Computed values

KInS<sub>2</sub> (space group Pna2<sub>1</sub>, #33) | PBEsol | volume: 27.7 Å³ per atom [lab value: KInS2 (C2/c): volume = 27.91 Å³/atom (diffraction)]